Calculated properties

P2WO8 (space group C2/m, #12), silicon substituting for phosphorus (Si_{P}) (site 2 of 2), 1 out of 8 by r2SCAN+rVV10 → length of lattice vector a 15.26 Å, unit-cell parameter b 5.163 Å, c-axis length 6.973 Å, ⟨d⟩ from the doped site to its 4 NNs 1.614 Å, atomic volume change ΔΩ/Ω_0 0.669 %
V3B2 (space group P4/mbm, #127) by r²SCAN → length of lattice vector a 5.701 Å, c-axis length 3.007 Å; vs lab value: a = 5.76, c = 3.04 Å (D5a)
BaSb3 (space group C2/m, #12) by r²SCAN → length of lattice vector a 10.92 Å, unit-cell parameter b 8.647 Å, c-axis length 6.568 Å
LiBC2O4F2 (space group Cmcm, #63), nitrogen substituting for oxygen (N_{O}) (site 1 of 2), 1 out of 16 by HSE06 → length of lattice vector a 6.437 Å, unit-cell parameter b 12.18 Å, c-axis length 6.578 Å, average distance from the impurity site to its closest neighbour 1.250 Å, atomic volume change ΔΩ/Ω_0 6.770 %
Co2As (space group P-62m, #189), phosphorus substituting for arsenic (P_{As}) (site 1 of 2), 1 out of 9 by PBEsol → length of lattice vector a 5.890 Å, c-axis length 3.438 Å, ⟨d⟩ from the doped site to its 9 NNs 2.245 Å, atomic volume change ΔΩ/Ω_0 -1.387 %
LaIrSbO6 (space group P312, #149) by r²SCAN → length of lattice vector a 5.295 Å, c-axis length 5.173 Å, D_calc 7.256 g/cm3, mean distance to the closest neighbouring atom 2.055 Å, shortest interatomic distance 2.006 Å
wurtzite-stannite Cu2HgSiSe4, molybdenum substituting for copper (Mo_{Cu}), 1 out of 8 by r²SCAN → length of lattice vector a 8.149 Å, unit-cell parameter b 6.830 Å, c-axis length 6.612 Å, ⟨d⟩ from the doped site to its 4 NNs 2.449 Å, atomic volume change ΔΩ/Ω_0 2.095 %
orthorhombic LaTiO3 (space group Pnma) by r²SCAN → length of lattice vector a 5.598 Å, unit-cell parameter b 7.887 Å, c-axis length 5.564 Å; vs lab value: a = 5.633, b = 5.617, c = 7.915 Å (orthorhombic perovskite, 300 K, Pbnm setting, x-ray diffraction, on the paper's own axes)
rock-salt InAs (space group Fm-3m), Br substituting for As, 1 in 16 by r²SCAN → length of lattice vector a 5.713 Å, ⟨d⟩ from the doped site to its 6 NNs 3.000 Å, atomic volume change ΔΩ/Ω_0 1.528 %
SrO2 (space group Cmcm, #63), sodium substituting for strontium (Na_{Sr}), 1 out of 16 by PBEsol → length of lattice vector a 5.139 Å, unit-cell parameter b 8.153 Å, c-axis length 4.856 Å, ⟨d⟩ from the doped site to its 8 NNs 2.542 Å, atomic volume change ΔΩ/Ω_0 -0.401 %
Ag3AsS4 (space group Pmn21, #31), cadmium substituting for silver (Cd_{Ag}) (site 2 of 2), 1 out of 12 by r²SCAN → length of lattice vector a 7.864 Å, unit-cell parameter b 6.938 Å, c-axis length 6.606 Å, ⟨d⟩ from the doped site to its 4 NNs 2.566 Å, atomic volume change ΔΩ/Ω_0 -0.378 %
Mn2Fe9Pt (space group P2/m, #10), lithium substituting for manganese (Li_{Mn}), 1 out of 6 by PBEsol → length of lattice vector a 6.361 Å, unit-cell parameter b 2.809 Å, c-axis length 8.035 Å, ⟨d⟩ from the doped site to its 14 NNs 2.610 Å, atomic volume change ΔΩ/Ω_0 0.285 %
Ti10Ga6C (space group P-31m), Ta substituting for Ti (site 1 of 3), 10% Ta by r²SCAN → length of lattice vector a 7.587 Å, c-axis length 5.309 Å, ⟨d⟩ from the doped site to its 8 NNs 2.697 Å, atomic volume change ΔΩ/Ω_0 0.471 %
Ag2In (space group I41/amd, #141) by r²SCAN → length of lattice vector a 4.215 Å, c-axis length 25.57 Å, D_calc 9.668 g/cm3, mean distance to the closest neighbouring atom 2.950 Å, shortest interatomic distance 2.936 Å
ZrTi2TaN4 (space group P2/m, #10), bismuth substituting for tantalum (Bi_{Ta}), 1 out of 4 by r²SCAN → length of lattice vector a 5.394 Å, unit-cell parameter b 3.125 Å, c-axis length 5.416 Å, ⟨d⟩ from the doped site to its 6 NNs 2.358 Å, atomic volume change ΔΩ/Ω_0 3.422 %
Al4PAs2Sb (space group I-42m, #121) by r²SCAN → length of lattice vector a 5.759 Å, c-axis length 11.45 Å
PdPtAs4 (space group P21/c, #14) by r²SCAN → length of lattice vector a 6.019 Å, unit-cell parameter b 6.017 Å, c-axis length 6.017 Å, D_calc 9.162 g/cm3, mean distance to the closest neighbouring atom 2.449 Å, β (conventional cell) 90.12 deg
VAu (space group P21/m, #11) by PBEsol → length of lattice vector a 2.732 Å, unit-cell parameter b 2.743 Å, c-axis length 8.082 Å, D_calc 13.61 g/cm3, mean distance to the closest neighbouring atom 2.601 Å, β (conventional cell) 92.78 deg
L12 Ni3Sn, lead substituting for tin (Pb_{Sn}), 1 out of 8 by r²SCAN → length of lattice vector a 3.701 Å, ⟨d⟩ from the doped site to its 12 NNs 2.648 Å, atomic volume change ΔΩ/Ω_0 0.797 %
Hf2Pt2AlSb (space group I-42d, #122) by r²SCAN → length of lattice vector a 6.267 Å, c-axis length 12.53 Å, D_calc 12.09 g/cm3, mean distance to the closest neighbouring atom 2.667 Å, shortest interatomic distance 2.643 Å
B20 RuGe, tin substituting for germanium (Sn_{Ge}), 12.5% Sn substitution by r²SCAN → length of lattice vector a 4.896 Å, ⟨d⟩ from the doped site to its 13 NNs 2.850 Å, atomic volume change ΔΩ/Ω_0 2.617 %
Hf4Zr2TiN7 (space group R3m), C substituting for N (site 4 of 7), 4.76% C by r²SCAN → length of lattice vector a 3.194 Å, c-axis length 54.70 Å, ⟨d⟩ from the doped site to its 6 NNs 2.253 Å, atomic volume change ΔΩ/Ω_0 0.407 %
V5BGe3 (space group P63/mcm), Pb substituting for Ge, 8.33% Pb by r²SCAN → length of lattice vector a 7.366 Å, c-axis length 4.937 Å, ⟨d⟩ from the doped site to its 13 NNs 2.811 Å, atomic volume change ΔΩ/Ω_0 2.210 %
Hf2TaS3Te3, P substituting for Te (site 2 of 3) in a sheet, 1 in 9 by r²SCAN → length of lattice vector a 3.697 Å, unit-cell parameter b 19.21 Å, out-of-plane distance between the outermost atoms 3.908 Å, ⟨d⟩ from the doped site to its 3 NNs 2.470 Å, relative change in area per atom -0.263 %